perovskite-type TbRh3B: calculated and measured properties

Volume
- calculated, r2SCAN: 14.56 Å³/atom
- experiment: 14.55 Å³/atom (diffraction)

Lattice constant a
- calculated, PBEsol: 4.146 Å
- experiment: 4.174 Å (cubic perovskite, powder XRD)
- experiment: 4.175 Å (diffraction)